| formula | space group | functional | remark | calculated bandgap energy [eV] | lab value |
|---|---|---|---|---|---|
| Mg2V8O15 | C2/c | r²SCAN | - | 0.00 | - |
| P2TeS2 | C2/m | r2SCAN+rVV10 | - | 0.79 | - |
| barium tin sulfide Ba<sub>2</sub>SnS<sub>4</sub> | P2<sub>1</sub>/c, no. 14 | HSE | - | 3.06 | - |
| urea (CH<sub>4</sub>ON<sub>2</sub>) | P-42<sub>1</sub>m, no. 113 | HSE | - | 6.65 | optical gap 6.18 eV (optical data) |
| DyMgIn | P-62m | HSE | 4f levels left out | 0.00 | - |
| Sb<sub>3</sub>AsTe<sub>6</sub> | P2<sub>1</sub>/m, no. 11 | G0W0 with spin-orbit coupling | - | 0.28 | - |
| hafnium aluminum carbide Hf<sub>3</sub>Al<sub>4</sub>C<sub>6</sub> | R-3m, no. 166 | r²SCAN | - | 0.00 | - |
| α-FeNaO<sub>2</sub> | - | r2SCAN+U | - | 1.93 | - |